First-principles data

rhombohedral Co4Pd (space group R-3m) by DFT (PBEsol) → electronic density of states near the Fermi level (within about 0.2 eV) 0.954 states/eV per atom, spin polarization ratio near the Fermi energy -65.51 %, largest atomic spin magnetic moment 1.789 μ_B
hexagonal Ti5Al4 (space group P63/mcm) by DFT (r2SCAN) → D_calc 3.955 g/cc, avg. NN distance rNN 2.651 angstrom, a-axis length 7.870 angstrom, lattice parameter c 5.436 angstrom, average first-shell bond length around the Ti site 2.877 angstrom
cubic IrPd3 (space group Pm-3m) by HSE12 → calculated electronic band gap 0.0 eV
tetragonal Zn5In2S8 (space group I-4m2), ε_[110] = +1.6%, uniaxial by hybrid DFT (HSE06) → a-axis length 7.768 angstrom, lattice parameter c 10.95 angstrom, D_calc 4.088 g/cc, avg. NN distance rNN 2.347 angstrom, minimum distance from S to its nearest neighbors 2.314 angstrom, largest S–ligand distance in the first coordination shell 2.513 angstrom
tetragonal TiMoCo4Ag2 (space group P-4m2) by DFT (r2SCAN) → electronic density of states near the Fermi level (within about 0.2 eV) 0.482 states/eV per atom
A15 Mo3Pt by DFT (r2SCAN) → electronic density of states near the Fermi level (within about 0.2 eV) 0.882 states/eV per atom
monoclinic SnS2O8 (space group C2/m), under 2 GPa pressure by rev-vdW-DF2 (remark: doubtful) → harmonic average of the effective mass of holes over crystal directions 5.488 m₀
cubic TiRu3 (space group Pm-3m) by MS-PBEl → formation energy -0.2 eV per atom
rhombohedral Au2AgIn2Sn (space group R3m) by mTASK → electronic density of states near the Fermi level (within about 0.2 eV) 0.315 states/eV per atom
triclinic MnGa2S2Se2 (space group P1) by DFT (PBEsol) → harmonic average of the effective mass of holes over crystal directions 0.424 m₀, Voigt–Reuss–Hill shear modulus 21.45 GPa, E_Hill 54.53 GPa, largest atomic spin magnetic moment 4.102 μ_B, polycrystalline Poisson's ratio ν (Hill average) 0.271, aggregate compressional wave velocity VP 3.948 km s⁻¹
La2Zr2O7 (space group P21) by DFT (r2SCAN) → formation energy -3.8 eV per atom [experiment: La2Zr2O7 (Fd-3m): formation enthalpy -4102 kJ/mol (powder, 298 K, high-temperature oxide melt drop solution calorimetry)]
Ag2AuIn4 (space group C2/m) by SevenNet-l3i5 (machine-learned potential) (remark: doubtful: it relaxed to a cell whose proportions differ from the given one's by over 8%) → frequency of the lowest Γ-point optical mode (negative values denote imaginary frequencies) 40.26 1/cm
monoclinic Pb2Sn2SeTe3 (space group C2/m) by MACE-MPA-0 (machine-learned potential) → Voigt–Reuss–Hill shear modulus 20.04 GPa, E_Hill 51.14 GPa, polycrystalline Poisson's ratio ν (Hill average) 0.276, aggregate compressional wave velocity VP 3.031 km s⁻¹, transverse sound velocity vt of the polycrystalline aggregate 1.686 km s⁻¹, elastic-constant Debye temperature TD 174.6 K
cubic Cs2SiH6 (space group Fm-3m), ε_[001] = +2%, uniaxial by M08-SO → calculated lowest direct bandgap 5.427 eV
AlGaS2Te (space group Pmm2), +4.5% shear strain between [100] and [001] by hybrid DFT (HSE06) → avg. NN distance rNN 2.343 angstrom, minimum distance from Al to its nearest neighbors 2.265 angstrom, largest Al–ligand distance in the first coordination shell 2.564 angstrom
tetragonal Tl4O5Te (space group I4/m) by MS1 (remark: doubtful: it includes the strain energy of another functional's geometry) → formation energy -0.9 eV per atom